Calculated properties

RbAlS2 (C2/c)
functional: TASK
electron effective mass: 0.76 m_e

Au4In4TeSe7 (Pm)
functional: GAM
electron effective mass: 0.33 m_e

Cd3Zn2SeTe4 (Cm)
functional: DFT (PBEsol)
electron effective mass: 0.06 m_e

Hg6As3PCl4 (P1, #1)
functional: r²SCAN+D3(BJ)
electron effective mass: 0.31 m_e

AuCaBaO2Cl (P2/m, #10)
functional: DFT (PBEsol)
electron effective mass: 0.61 m_e

C3NH5Br (P-1)
functional: rVV10
remark: doubtful
electron effective mass: 2.40 m_e

ZnTe (R-3m, #166)
functional: PBEsol+D3(BJ)
electron effective mass: 0.13 m_e
observed: ZnTe (F-43m): electron mass = 0.13 m_e

In2Ga4Te3Se3 (Cm)
functional: DFT (LDA)
electron effective mass: 0.16 m_e

MgCs2I4 (I4/mmm, #139)
functional: DFT (r2SCAN)
electron effective mass: 0.47 m_e

FeRbO6I (P312, #149)
functional: rMS-RPBEl
remark: doubtful
electron effective mass: 5.30 m_e

Ag3K2RbC6 (C2/m, #12)
functional: DFT (PBEsol)
electron effective mass: 0.58 m_e

SnAg2RaS4 (I222, #23)
functional: HSE12s
electron effective mass: 0.28 m_e